CsTlHI3 (space group Cmcm)
functional: r2SCAN+rVV10
atomic volume: 43.4 Å³ per atom

Cs3Cd4F12 (space group Im-3m)
functional: r2SCAN
atomic volume: 18.2 Å³ per atom

AgOs2F12 (space group P-1)
functional: r2SCAN+rVV10
atomic volume: 13.8 Å³ per atom

Rb2KTlBr4 (space group P2/m)
functional: r2SCAN+rVV10
atomic volume: 37.8 Å³ per atom

KLiPuBr5 (space group C2/c)
functional: r2SCAN+U
atomic volume: 35.6 Å³ per atom

Li3Ca2OsO6 (space group C2/m)
functional: r2SCAN
atomic volume: 11.2 Å³ per atom

Pb2VOF6 (space group C2/c)
functional: r2SCAN+U
atomic volume: 14.7 Å³ per atom
experimental value: volume = 14.54 Å³/atom (100 K, diffraction)

Ag7PS6 (space group P213)
functional: r2SCAN
atomic volume: 20.3 Å³ per atom

TlInGeSe3 (space group P21/m)
functional: r2SCAN+rVV10
atomic volume: 27.2 Å³ per atom

MnSc2CrO6 (space group P21/c)
functional: r2SCAN+U
atomic volume: 10.3 Å³ per atom

KCrSe2 (space group R3m)
functional: r2SCAN
atomic volume: 23.6 Å³ per atom

MgNiCo3O8 (space group R-3m)
functional: r2SCAN+U
atomic volume: 10.5 Å³ per atom

Ca6GaAl (space group I4/mmm)
functional: r2SCAN
atomic volume: 33.7 Å³ per atom

Pd4GaSi (space group Pnma)
functional: r2SCAN
atomic volume: 14.6 Å³ per atom

Rb4Pd3Br10 (space group I4/mmm)
functional: r2SCAN+rVV10
atomic volume: 29.7 Å³ per atom

Ca2GaBr (space group P21/m)
functional: r2SCAN+rVV10
atomic volume: 26.9 Å³ per atom

RbTlNbBr6 (space group C2/c)
functional: r2SCAN+rVV10
atomic volume: 37.0 Å³ per atom

C20H36N4O4P2S4 (space group P-1)
functional: r2SCAN+rVV10
atomic volume: 9.9 Å³ per atom

Pd6Pt2Ge (space group P-1)
functional: r2SCAN
atomic volume: 14.9 Å³ per atom

BaHgMnBr4 (space group P21/m)
functional: r2SCAN+U+rVV10
atomic volume: 34.1 Å³ per atom

B2 ScRh (space group Pm-3m)
functional: r2SCAN
atomic volume: 16.5 Å³ per atom
experimental value: volume = 16.45 Å³/atom (diffraction)

Na3Cr(AsO4)(CO3) (space group P21/m)
functional: r2SCAN+U
atomic volume: 12.4 Å³ per atom

Li3MoCl6 (space group P-31c)
functional: r2SCAN+U
atomic volume: 20.5 Å³ per atom

Ag9GaAl2 (space group P4/mmm)
functional: r2SCAN
atomic volume: 16.7 Å³ per atom